Calculated properties

Compound; Symmetry; Case; experimental value; Functional; V/N [A^3/atom]
Mo5Ta; P2/m; -; -; PBEsol; 15.7
Ti2HfC3; P-3m1; at 5 GPa; -; HSE06; 12.6
In2O3; P-421c; -; In2O3 (R-3c): volume 12.61 Å³/atom (diffraction); PET-MAD-S 1.6+D3(BJ) (machine-learned potential); 15.1
GaNbZrC; P6_3mc; -; -; HSEsol+SOC; 15.1
SrMg4SO4; C2/m; -; -; r²SCAN; 13.0
Zr2CuSb3; P-4m2; -; volume 22.51 Å³/atom (diffraction); PBEsol; 21.4
InHgBi2As2; Pm; -; -; PET-OMat-S (machine-learned potential); 28.6
diyttrium trisulfide (Y2S3); Fddd; -; Y2S3 (P21/m): volume 23.57 Å³/atom (293 K, diffraction); MACE-MPA-0 (machine-learned potential); 26.5
Al4Nb2Y; I4/mmm; -; -; r²SCAN; 18.5
AlGa3NSbAs2; Pm; -; -; r²SCAN+D4; 20.3
Ga7P4As3; R3m; -; -; r²SCAN; 21.3
TlCsGeCl5Br; Imm2; -; -; PET-MAD-S 1.6 (machine-learned potential); 29.2
zinc-blende GaN; F-43m; -; GaN (P63mc): volume 11.52 Å³/atom (diffraction); PBEsol+D4; 11.2
RbAu2PSe4; I222; at 1.5 GPa; -; PET-OMat-S (machine-learned potential); 28.3
CaMgTe2; P4/mmm; -; -; PBEsol; 28.7
CuAgB2S2Se2; C2; -0.8% biaxial strain in the (010) plane; -; r²SCAN; 16.4